{"compound": "VTi2ZrS8", "space_group": "P-1", "system": "neutral v_Ti (site 1 of 2), 36-atom simulation cell, with respect to the elemental phases", "method": "SevenNet-l3i5 (machine-learned potential)", "formation energy [eV]": 5.30}
{"compound": "CsSbF4 (cesium tetrafluoroantimonate(III))", "space_group": "C2", "system": "(100) surface, 7.5 Å thick film", "method": "hybrid DFT (HSE06)", "ionization energy [eV]": 7.53}
{"compound": "Y4As3Te", "space_group": "P6_3/mmc", "method": "rev-vdW-DF2", "density of states within about 0.4 eV of the Fermi level [states/eV per atom]": 0.259}
{"compound": "TaAu", "system": "(101) film, about 8 Å thick ({221} on the underlying cubic axes), with Pd for the outermost Au", "method": "DFT (PBEsol)", "density of states within about 0.2 eV of the Fermi level [states/eV per atom]": 0.489}
{"compound": "ZnLaSi", "space_group": "P6_3/mmc", "method": "DFT (r2SCAN)", "formation energy [eV/atom]": -0.73}
{"compound": "YNi4Sn6", "space_group": "I-42m", "method": "DFT (r2SCAN)", "density of states within about 0.4 eV of the Fermi level [states/eV per atom]": 0.523}
{"compound": "MnSb2 (manganese diantimonide)", "space_group": "Pa-3", "system": "(001) surface, 6.5 Å thick film", "method": "hybrid DFT (HSE06)", "remark": "doubtful: it includes the strain energy of another functional's geometry", "surface energy [J/m2]": 0.51}
{"compound": "2H-SiC", "space_group": "P63mc", "system": "Zn substituting for Si, 1 in 18", "method": "DFT (PBEsol)", "computed widest gap near the Fermi level [eV]": 1.949, "computed gap between filled and empty levels [eV]": 0.000, "experimental value": "undoped SiC (2H, P63mc): band gap = 3.2 eV"}
{"compound": "In2CdCu2Se5", "space_group": "Cm", "method": "HSE12", "mean electron effective mass [m_e]": 0.09}
{"compound": "Bi2YLa", "space_group": "R-3m", "method": "r2SCAN+SOC", "density of states within about 0.2 eV of the Fermi level [states/eV per atom]": 0.151, "mean Fermi velocity [10⁵ m/s]": 6.098}
{"compound": "SnGeBi4Te8", "system": "Sb substituting for Bi (site 1 of 2) in a sheet, 25% Sb", "method": "hybrid DFT (HSE06)", "electron affinity [eV]": 4.17}
{"compound": "Co2Ni", "space_group": "I4/mmm", "method": "DFT (PBEsol)", "formation energy [eV/atom]": 0.01}
{"compound": "CdCuAgGeSe4", "space_group": "I-4", "system": "Ni_Ag, on 1 of 4 sublattice sites", "method": "DFT (r2SCAN)", "lattice constant a [Å]": 5.881, "lattice constant c [Å]": 11.21, "mean distance from the doped site to its 4 nearest neighbours [Å]": 2.410, "change in volume per atom [%]": -1.789}
{"compound": "AgAuAl2O4", "space_group": "P-6m2", "system": "neutral Ag vacancy, 32-atom cell, from the pure elements", "method": "DFT (r2SCAN)", "formation energy [eV]": 0.58}
{"compound": "Na3GaH6", "space_group": "Fm-3m", "method": "SG4", "volume [Å³/atom]": 11.6}
{"compound": "Fe3MnN4", "space_group": "I-42m", "system": "Cu_Mn, on 1 of 4 sublattice sites", "method": "optB88-vdW", "density of states within about 0.4 eV of the Fermi level [states/eV per atom]": 0.673}
{"compound": "Sb4SSe3Te2", "space_group": "Cm", "system": "neutral Sb vacancy (site 3 of 4), 30-atom cell", "method": "HSE06+D3(BJ)", "computed widest gap near the Fermi level [eV]": 0.417, "computed gap between filled and empty levels [eV]": 0.000}
{"compound": "LaCO", "space_group": "C2/m", "method": "MACE-MPA-0 (machine-learned potential)", "volume [Å³/atom]": 17.5}
{"compound": "Ag2Pt7", "space_group": "P-31m", "system": "(0001) surface, 13.8 Å thick film", "method": "hybrid DFT (HSE06)", "density of states within about 0.2 eV of the Fermi level [states/eV per atom]": 0.716}
{"compound": "FeGe2 (iron digermanide)", "space_group": "P4_2/mnm", "system": "neutral C_i, 24-site supercell", "method": "DFT (PBEsol)", "largest shift of a host atom [Å]": 0.528}
{"compound": "Ti2InN", "space_group": "R3m", "system": "neutral B interstitial, 28-atom cell", "method": "HSE12", "density of states within about 0.4 eV of the Fermi level [states/eV per atom]": 0.332}
{"compound": "Mo2Ta2C3", "space_group": "C2/m", "system": "(010) surface, 4.6 Å thick film", "method": "hybrid DFT (HSE06)", "remark": "doubtful: it includes the strain energy of another functional's geometry", "surface energy [J/m2]": 3.30}
{"compound": "VHf6Sb2", "space_group": "P31m", "system": "neutral Hf_Sb, 27-site supercell", "method": "SCAN+rVV10", "density of states within about 0.4 eV of the Fermi level [states/eV per atom]": 0.837}
{"compound": "GaCoRuV", "space_group": "F-43m", "method": "WC", "net magnetic moment [μB/atom]": 0.25, "experimental value": "GaCoRuV (alloy, Pm-3m): saturation moment per atom = 0.21 μB (5 K, VSM magnetisation isotherm up to 40 kOe)"}